DFT results

crystal & space group & case & functional & remark & result & measured \\
\hline
intermetallic Ag2In5 & - & (001)-oriented film, about 7 Å thick ({210} on the underlying cubic axes), with Sn for the outermost In & PBEsol & - & avg. NN distance rNN 2.929 Å; thickness between the outermost atoms 5.413 Å; substituent–host nearest-neighbor distance in the film 2.953 Å & - \\
Ba2 Hf1 O9 Sr1 Ti2 & P3m1 & - & WC & doubtful: it includes the strain energy of another functional's geometry & mixing enthalpy with respect to P-3m1 Ba3HfTi2O9 and P-3m1 Sr3HfTi2O9 3.768 meV atom⁻¹ & - \\
B2AsSb & P3m1 & (11-20) surface, 7.1 Å film & LAK & - & ionisation energy 5.15 eV & - \\
scheelite-type YVO4 & - & - & PBEsol & - & volume 11.6 Å3/atom & YVO4 (I41/amd): volume 13.28 Å³/atom (diffraction) \\